## Si2CGe (P-4m2, #115)
PET-MAD-S 1.6 (machine-learned potential) results
mean atomic volume: 14.9 Å^3/atom

## TaNbIr2 (P4/mmm, #123), +0.8% equibiaxial strain in (001)
r2SCAN meta-GGA results
mean atomic volume: 16.0 Å^3/atom

## TiSiC2 (P63mc, #186)
PET-OMat-S (machine-learned potential) results
mean atomic volume: 11.9 Å^3/atom

## MoCoNiCu (I-4m2, #119)
PET-MAD-S 1.6 (machine-learned potential) results
mean atomic volume: 11.8 Å^3/atom

## TaP (P-62m)
r²SCAN+SOC results
mean atomic volume: 17.8 Å^3/atom

## NaBiO2 (C2/c, #15)
PBE+D4 results
mean atomic volume: 15.4 Å^3/atom
lab value: volume 15.60 Å³/atom (diffraction)

## WS3 (Pm-3m), +1.2% biaxial strain in the (111) plane
PET-OMAD-S (machine-learned potential) results
mean atomic volume: 25.2 Å^3/atom

## SrFe2ZrO6 (P4/mmm)
MACE-MPA-0 (machine-learned potential) results
mean atomic volume: 11.6 Å^3/atom

## cubic perovskite PbTiO3
revPBE results
mean atomic volume: 12.7 Å^3/atom
lab value: PbTiO3 (P4mm): volume 12.66 Å³/atom (90 K, diffraction)

## O3-NaScO2
DFT (PBEsol) results
mean atomic volume: 11.6 Å^3/atom
lab value: volume 11.77 Å³/atom (diffraction)

## 2H-MoTe2
DFT-LDA results
mean atomic volume: 24.1 Å^3/atom
lab value: volume 24.96 Å³/atom (diffraction)

## Sr2SnTiO6 (Fm-3m)
rigid-ion Morse (force field) results
mean atomic volume: 12.7 Å^3/atom

## Sr2NbTiO6 (P4/mmm, #123), +3% equibiaxial strain in (110)
DFT (PBEsol) results
mean atomic volume: 12.9 Å^3/atom

## CaCeCuO4 (Aem2, #39)
DFT-LDA results
mean atomic volume: 11.9 Å^3/atom

## WMoO6 (P21/m, #11), +0.75% equibiaxial strain in (001)
rev-vdW-DF2 results
mean atomic volume: 12.8 Å^3/atom

## CdHgSe2 (P3m1, #156)
DFT (PBE) results
mean atomic volume: 30.4 Å^3/atom